First-principles data

crystal; symmetry; case; experiment; theory; remark; result
Ge2O6SiZr; Pmm2; -; -; LDA; -; calculated band-gap energy 1.62 eV
Sc4InGaN6; C2/m; -3% biaxial strain in the (001) plane; -; PBE; doubtful; CBM effective mass 0.53 mₑ
ordered GaSe0.5S0.5; P-6m2; +1% uniaxial strain parallel to [1-100]; -; HSE06@PBE; -; calculated band-gap energy 1.72 eV
ordered Cd0.5Zn0.5S0.5Se0.5; P3m1; biaxially strained by -2% in the (0001) plane; Cd0.5Zn0.5S0.5Se0.5 (wurtzite, P63mc): band gap 2.45 eV (film, 300 K, optical transmission); HSE06@PBE; -; calculated band-gap energy 1.25 eV
TiSiO4; P21; -; -; r²SCAN; doubtful; CBM effective mass 2.92 mₑ
CTa; R3m; -; CTa (fcc, Fm-3m): density 14.5 g/cm³; PBE; -; "theoretical density 11.38 g cm⁻³; average distance from each atom to its closest neighbor 2.085 Å; cell parameter a 3.421 Å; unit-cell edge length c 41.67 Å; average Ta-site bond length (4 nearest neighbors) 2.091 Å"
NbWO5; I4mm; -; -; SevenNet-l3i5 (machine-learned potential); -; average volume per atom 19.3 Å3/atom
HfO7Sc2Si; Cm; -; -; PBE; -; enthalpy of formation -3.30 eV atom⁻¹
thortveitite-type In2O7Si2; -; (001) biaxial strain, ε∥ = +2%, ε⊥ = 0; -; PBE; -; calculated lowest direct bandgap 2.621 eV
AlCu2Ni2; R-3m; -; -; revPBE; -; electronic density of states near the Fermi level (within about 0.2 eV) 0.693 states/eV per atom
3C-SiC; F-43m; +3% biaxial strain in the (111) plane; unstrained SiC (cubic, F-43m): smallest direct gap 6.0 eV (300 K); GFN1-xTB (tight binding); -; calculated lowest direct bandgap 3.616 eV
cubic perovskite BaMoO3; Pm-3m; biaxially strained by +2% in the (110) plane; -; rev-vdW-DF2; doubtful: the k-mesh, or the interpolation on it, may be too coarse; electronic density of states near the Fermi level (within about 0.2 eV) 0.413 states/eV per atom
NbPS2Sc; R3m; biaxially strained by -1.5% in the (0001) plane; -; LDA; -; electronic density of states near the Fermi level (within about 0.2 eV) 0.417 states/eV per atom
FeCoPt2B2; Fmm2; -; -; PBEsol; -; "theoretical density 13.72 g cm⁻³; average distance from each atom to its closest neighbor 2.241 Å; cell parameter a 4.786 Å; cell length b 7.354 Å; unit-cell edge length c 7.241 Å; average Pt-site bond length (15 nearest neighbors) 2.638 Å"
MoN2Ti; P4/mmm; -; -; MACE-MPA-0 (machine-learned potential); -; "C44 38.73 GPa; ν_VRH 0.370; polycrystalline P-wave velocity 7.282 km/s; speed of sound (shear waves, polycrystal) 3.307 km/s; θD from elastic constants 518.9 K"
CaAl2HfO6; P4/mmm; -; -; PBE; -; average volume per atom 10.0 Å3/atom
ZrTiGe2Si2; F222; +1.5% biaxial strain in the (001) plane; -; PBEsol; -; average volume per atom 16.4 Å3/atom
ordered CdAl1.5Ga0.5S4; C2; biaxially strained by +4.5% in the (010) plane; -; PBEsol; -; CBM effective mass 0.24 mₑ
Al2Cu2Ni; R3m; -; -; LDA; -; electronic density of states near the Fermi level (within about 0.2 eV) 0.465 states/eV per atom
ordered Ge0.125Si0.875; R3m; +1.5% uniaxial strain parallel to [0001]; -; Tersoff (force field); -; "strain energy Es 2.346 meV/atom; σ_uniaxial (tensile > 0) 2.465 GPa"
ordered ZnS0.8Te0.2; I-4m2; biaxially strained by +1% in the (001) plane; -; PBEsol; -; (001) out-of-plane strain -1.210 %
Al3AsSb2; Imm2; -; -; PBE+D3; -; calculated band-gap energy 1.00 eV
BaCa2O9Ti3; Cmmm; using the BaSr2Ti3O9 cell parameters; -; PBE; -; CBM effective mass 0.60 mₑ
Al2GaO6Sc; R3; (0001) biaxial strain, ε∥ = +4.5%, ε⊥ = 0; -; PBE; -; "average distance from each atom to its closest neighbor 1.981 Å; shortest bond length from Ga to its first coordination sphere 1.994 Å; maximum first-shell Ga–neighbour separation r_max 2.258 Å"